{"formula": "Co2GeSi(001) surface", "sg": "P2_1", "case": "4.5 Å film", "xc": "DFT-PBEsol", "work function [eV]": 4.7}
{"formula": "CNZr2(110) surface", "sg": "P4/mmm", "case": "9.2 Å film", "xc": "DFT-PBEsol", "mean distance to the nearest neighbour [Å]": 2.225, "distance between the film's outermost nuclei [Å]": 7.003, "shortest distance between two atoms [Å]": 2.123}
{"formula": "Re3MoO12", "sg": "P4/mmm", "case": "neutral O vacancy (site 5 of 5), 32-atom cell", "xc": "DFT-PBEsol", "density of states within about 0.4 eV of the Fermi level [states/eV per atom]": 0.259}
{"formula": "Ba2O6TiZr", "sg": "P4mm", "case": "As replacing O (next to 1 Ti), 1 in 24", "xc": "DFT-PBEsol", "net spin moment of the cell [μB]": 1, "largest spin moment on one atom [μB]": 0.291}
{"formula": "Cu3Ti-type Cu3Sn(100) surface", "case": "8.5 Å film", "xc": "DFT-PBEsol", "work function [eV]": 4.7}
{"formula": "NbSi4Ti", "sg": "Amm2", "xc": "DFT-PBEsol", "lattice constant a [Å]": 3.578, "lattice constant b [Å]": 3.524, "lattice constant c [Å]": 13.58}
{"formula": "CdCsGdTe3", "sg": "Cmcm", "case": "Bi replacing Te (3-fold site), 1 in 18", "xc": "B3LYP", "theoretical widest gap near the Fermi level [eV]": 1.065, "theoretical gap between filled and empty levels [eV]": 0.907, "net spin moment of the cell [μB]": 43, "largest spin moment on one atom [μB]": 6.884}
{"formula": "Cd2TeS", "sg": "P-4m2", "xc": "PET-MAD-S 1.6 (machine-learned potential)", "volume [Å³ per atom]": 30}
{"formula": "Hf4C3N", "sg": "Pm-3m", "case": "neutral N vacancy, 32-atom cell", "xc": "DFT-PBE", "mean outward shift of the defect site's first shell of neighbours [Å]": 0.081, "largest shift of a host atom [Å]": 0.081}
{"formula": "BiNa2Sn5", "sg": "I4/mmm", "xc": "MACE-MPA-0 (machine-learned potential)", "shear modulus (Hill average) [GPa]": 12.80, "Young's modulus (Hill average) [GPa]": 34.59, "highest zone-centre vibration of the computed cell [cm⁻¹]": 152.8, "Poisson's ratio (Hill average)": 0.351, "longitudinal speed of sound in a polycrystal [km/s]": 2.936, "transverse speed of sound in a polycrystal [km/s]": 1.406}
{"formula": "GeBiSbTe4", "sg": "R3m", "case": "sheet, 1 layer", "xc": "DFT-PBEsol", "remark": "doubtful: it includes the strain energy of another functional's geometry", "formation energy [eV per atom]": -0.1}
{"formula": "Se5Te", "sg": "C2", "xc": "vdW-DF-cx", "remark": "doubtful: it relaxed to a cell whose proportions differ from the given one's by over 8%", "volume [Å³ per atom]": 27}
{"formula": "Ag2Cl5Na3(100) surface", "sg": "C2/m", "case": "5.7 Å film", "xc": "DFT-PBE", "ionization potential [eV]": 6.2}
{"formula": "FeSi-type RuSi(001) surface", "sg": "P2_13", "case": "9.3 Å film", "xc": "DFT (LDA)", "mean distance to the nearest neighbour [Å]": 2.383, "distance between the film's outermost nuclei [Å]": 7.682, "shortest distance between two atoms [Å]": 2.362}
{"formula": "C3Nb2Ta(001) surface", "sg": "Immm", "case": "9.5 Å film", "xc": "DFT-PBE", "surface energy [J/m²]": 2.9}
{"formula": "2H-GaSb(10-10) surface", "case": "15.2 Å film", "lab value": "GaSb (P63mc): band gap = 0.84 eV (nanostructure, monochromated valence EELS onset)", "xc": "DFT (LDA)", "theoretical smallest direct gap [eV]": 0.307}